DFT results

Experiment gives unstrained AgAlTe2 (I-42d) a volume of 29.31 Å³/atom (diffraction). PET-OMAD-S (machine-learned potential) gives chalcopyrite AgAlTe<sub>2</sub> (+1.5% uniaxial deformation along [100]) a V/N of 30.1 A^3/atom.

Experimentally, GaN (P63mc) has a volume of 11.52 Å³/atom (diffraction). DFT (LDA) predicts that rocksalt GaN (Fm-3m, No. 225) has a V/N of 9.3 A^3/atom.

SevenNet-0 (machine-learned potential) predicts that tetragonal Al1 La2 O6 Y1 (P4/mmm, No. 123) has a V/N of 13.7 A^3/atom.

EAM (force field) predicts that tetragonal Al8 Cu1 Mo2 Ni1 (P4/mmm, No. 123) ((100) biaxial strain, ε = -1.2%) has a V/N of 20.0 A^3/atom.

DFT-PBE gives rhombohedral Bi3 Sb5 (R3m, No. 160) a V/N of 33.8 A^3/atom.

As measured, unstrained H2O (I41/amd) has a volume of 6.20 Å³/atom (diffraction). revPBE+D3 predicts that ice VIII (H2O) (I41/amd) (+1% biaxial strain in the (001) plane) has a V/N of 5.8 A^3/atom.

rigid-ion Morse (force field) predicts that spinel CoFe<sub>2</sub>O<sub>4</sub> (Fd-3m, No. 227) has a V/N of 10.3 A^3/atom.

DFT-PBEsol predicts that rocksalt CeO ((111) biaxial strain, ε = -0.5%) has a V/N of 14.8 A^3/atom.

DFT-PBEsol predicts that trigonal C1 Hf1 N2 Ti2 (P3m1, No. 156) ((0001) biaxial strain, ε = +1.2%) has a V/N of 10.4 A^3/atom.

DFT-PBE gives trigonal ordered Hf<sub>0.5</sub>Ti<sub>0.5</sub>SnO<sub>4</sub> (P3m1, No. 156) (+0.5% uniaxial deformation along [0001]) a V/N of 28.6 A^3/atom.

DFT-r2SCAN gives tetragonal ordered Si<sub>0.5</sub>Ge<sub>0.5</sub> (I-4m2, No. 119) a V/N of 16.9 A^3/atom.

In the lab, unstrained SmRuSi (P4/nmm) shows a volume of 19.50 Å³/atom (diffraction). DFT-PBEsol gives SmRuSi (P4/nmm) (+2.4% biaxial strain in the (001) plane) a V/N of 20.2 A^3/atom.

DFT-PBEsol gives tetragonal ordered ZnS<sub>0.5</sub>Se<sub>0.5</sub> (P-4m2, No. 115) a V/N of 20.8 A^3/atom.

PET-MAD-S 1.6 (machine-learned potential) predicts that rhombohedral ordered YSc<sub>0.5</sub>In<sub>0.5</sub>N<sub>2</sub> (R3m, No. 160) ((0001) biaxial strain, ε = -4.5%) has a V/N of 12.4 A^3/atom.

DFT-PBE predicts that tetragonal ordered Zr<sub>0.25</sub>Ti<sub>0.75</sub>O<sub>2</sub> (P-4m2, No. 115) (at a pressure of 12 GPa) has a V/N of 11.6 A^3/atom.

As measured, B1 Be2 F2 O3 Rb1 (R32) has a volume of 12.53 Å³/atom (293 K, diffraction). r2SCAN+D3(BJ) predicts that rhombohedral B1 Be2 F2 O3 Rb1 (R32, No. 155) has a V/N of 12.1 A^3/atom.

DFT-PBE gives ZnSnO2 (Imma) a V/N of 18.7 A^3/atom.

rev-vdW-DF2 gives trigonal Hf1 Te8 V1 Zr2 (P3m1, No. 156) a V/N of 28.4 A^3/atom.

Experimentally, LiNbO3 (R3c) has a volume of 10.55 Å³/atom (diffraction). SevenNet-0 (machine-learned potential) predicts that ferroelectric LiNbO<sub>3</sub> (R3c, No. 161) has a V/N of 11.1 A^3/atom.

DFT-PBEsol predicts that orthorhombic Co1 Fe1 Ni1 Pt1 (Pmmm, No. 47) has a V/N of 11.9 A^3/atom.

DFT-PBEsol gives orthorhombic Co4 Fe2 Mn1 Ni5 (Pmmm, No. 47) a V/N of 10.6 A^3/atom.

DFT-PBE gives Cr4Zr4Si7 (I4/mmm) a V/N of 15.0 A^3/atom.

DFT-PBEsol gives tetragonal Bi2 O2 Te1 (I4/mmm, No. 139) a V/N of 19.8 A^3/atom.

DFT-PBEsol gives monoclinic ordered SnSi<sub>1.5</sub>Ge<sub>0.5</sub>C<sub>2</sub> (Cm, No. 8) ((001) biaxial strain, ε = +2%) a V/N of 14.8 A^3/atom.